compound, space group, method, V/N [Å³/atom], lab value
PtS2Zn, P4_2/mmc, r²SCAN, 19, -
MgIn2N2, R-3m, r2SCAN+rVV10, 14, -
Co2AlGe2, P-3m1, r2SCAN+rVV10, 13, -
BF4NO, P2_12_12_1, r2SCAN+rVV10, 11, -
AlCr(BO3)2, C2/m, r²SCAN, 9, -
NiAs-type BeSe, -, r²SCAN, 15, -
AlO3Sc, Pna2_1, r²SCAN, 11, "AlO3Sc (Pnma): volume = 9.30 Å³/atom (293 K, diffraction)"
AgGaP4SiSn, I-4, r²SCAN, 21, -
Rb3Cu5Se5, C2221, PBEsol, 29, -
MgRb6Sn6Tl6, R-3, r²SCAN, 38, -
GeMg4, P4/nmm, vdW-DF-cx, 23, -
Nb3O6Zr, R-3, r²SCAN, 14, -
Al4NiZn, R-3m, PBEsol, 16, -
F4Li2Mg, R-3m, rev-vdW-DF2, 10, -
Au4GaPt2, Cmmm, r²SCAN, 16, -
parawollastonite-type CdO3Si, -, r²SCAN, 13, "volume = 12.62 Å³/atom (293 K, diffraction)"
AsAu2SbTe2, P2_1, r2SCAN+rVV10, 27, -
F2Ni2O3Te, Pnma, r2SCAN+U, 12, -
filled skutterudite BaP12Ru4, -, r²SCAN, 16, -
Mg2OSc2, Fd-3m, r2SCAN+rVV10, 21, -
Ge4O3S5, P2, r²SCAN, 21, -
CrGe2LiO6, R-3, r2SCAN+U, 11, "CrGe2LiO6 (P21/c): volume = 10.79 Å³/atom (295 K, diffraction)"
GeKSb, P6_3mc, r2SCAN+rVV10, 32, -
Si7P8, C2/m, HSE06, 24, -
CaMgO2, R-3m, r²SCAN, 11, -
In7Ir9S24, C2/m, r2SCAN+rVV10, 20, -
NZr, P6_3/mmc, PBEsol, 12, NZr (Fm-3m): volume = 11.99 Å³/atom (diffraction)
PrHf2F11, Ibam, r²SCAN, 15, -
LaCuO3, R-3c, r2SCAN+U, 12, volume = 11.54 Å³/atom (diffraction)
Co8Fe4Mn3Ni, Pm-3m, r²SCAN, 11, -
In2Se3Zr, P2_1/m, r2SCAN+rVV10, 27, -
Cs2CuSTe3V, Pca2_1, r²SCAN, 38, -